Calculated properties

| Formula | Symmetry | System | Functional | Remark | ω_max(Γ) [cm-1] | experiment |
|---|---|---|---|---|---|---|
| NiCuAg3 | Cm | at 4 GPa | DFT-PBEsol | without LO-TO splitting | 217 | - |
| TiTaCN | P31m | - | PET-OMat-S (machine-learned potential) | without LO-TO splitting | 775 | - |
| In2Al4P3As3 | P3m1 | -2% biaxial strain in the (0001) plane | PET-OMAD-S (machine-learned potential) | without LO-TO splitting | 449 | - |
| Hf2FeCoAl8 | I4/mmm | - | DFT-PBEsol | without LO-TO splitting | 424 | - |
| RuCoAl | Cmcm | -0.8% biaxial strain in the (001) plane | DFT (r2SCAN) | without LO-TO splitting | 417 | - |
| HfNiGe | P6_3mc | - | DFT-PBEsol | without LO-TO splitting | 263 | - |
| CaMg2P2O8 | P-3 | - | DFT (r2SCAN) | without LO-TO splitting | 1190 | - |
| Mg3Y2Mn | P4/mmm | - | DFT-PBEsol | without LO-TO splitting | 259 | - |
| CdAlSiN3 | P2_1 | +3% biaxial strain in the (100) plane | DFT-PBEsol | without LO-TO splitting | 852 | - |
| aluminium nitride | - | +0.5% uniaxial strain along [0001] | DFT-PBEsol | without LO-TO splitting | 709 | AlN (F-43m): highest zone-centre phonon = 646 cm⁻¹ (film, infrared spectroscopic ellipsometry) |
| Mn2CoZn | P4mm | at 5 GPa | DFT-PBEsol | doubtful; without LO-TO splitting | 282 | - |
| In4AlAsSb4 | R3m | - | DFT-PBEsol | without LO-TO splitting | 308 | - |
| Mg4RhAg | P4/mmm | - | DFT-PBEsol | without LO-TO splitting | 338 | - |
| VRh | Pm-3m | - | hybrid DFT (HSE06) | without LO-TO splitting | 188 | - |
| MgAg2Al2 | C2/m | +3.6% biaxial strain in the (001) plane | EAM (force field) | doubtful: it relaxed to a cell whose proportions differ from the given one's by over 8%; without LO-TO splitting | 226 | - |
| Cs2Pt3Te4 | Fmmm | - | PET-MAD-S 1.6 (machine-learned potential) | without LO-TO splitting | 180 | - |
| KVOBr3Cl | P1 | +1.5% biaxial strain in the (001) plane, other dimensions held | DFT-PBEsol | without LO-TO splitting | 966 | - |
| ZrVAs | I4/mmm | - | SevenNet-l3i5 (machine-learned potential) | without LO-TO splitting | 277 | - |
| TaVIr6Al4 | I4/mmm | - | DFT-PBEsol | without LO-TO splitting | 400 | - |
| ScAlRh2 | Fm-3m | on the lattice of ScZrRh2 | SevenNet-l3i5 (machine-learned potential) | without LO-TO splitting | 221 | - |
| BaCrF6 | R-3m | +0.5% biaxial strain in the (0001) plane | DFT (r2SCAN) | without LO-TO splitting | 615 | - |
| AgMnO2 | C2/m | -1% biaxial strain in the (100) plane | DFT (r2SCAN) | not the ground state; without LO-TO splitting | 642 | - |
| D022 titanium trialuminide | - | - | PET-OMAD-S (machine-learned potential) | without LO-TO splitting | 334 | - |
| titanium monosulphide | P-6m2 | +0.75% shear strain between [1-100] and [0001] | DFT (LDA) | without LO-TO splitting | 398 | - |
| rubidium hexafluoridobromate(V) | R-3m | +1.5% biaxial strain in the (10-10) plane | hybrid DFT (HSE06) | without LO-TO splitting | 594 | unstrained RbBrF6 (R-3): highest zone-centre phonon = 564 cm⁻¹ (powder, Raman spectroscopy at room temperature) |
| AlBN2 | P-4m2 | at 2.5 GPa | DFT (r2SCAN) | without LO-TO splitting | 960 | - |
| CaLa2Se3 | P-3m1 | - | DFT-PBEsol | without LO-TO splitting | 197 | - |
| InAsO2 | R-3m | on the lattice of InScO2 | DFT (LDA) | without LO-TO splitting | 564 | - |
| Na2PbGeSe4 | Cm | +2.25% biaxial strain in the (010) plane, other dimensions held | DFT (r2SCAN) | without LO-TO splitting | 270 | - |
| WRh | Pmma | - | DFT (r2SCAN) | without LO-TO splitting | 220 | - |
| MoNi5 | Cmmm | at 8 GPa | PET-OMAD-S (machine-learned potential) | without LO-TO splitting | 295 | - |
| AgAl2O3Br | Cm | on the lattice of AgAl2O3I | DFT-PBEsol | without LO-TO splitting | 843 | - |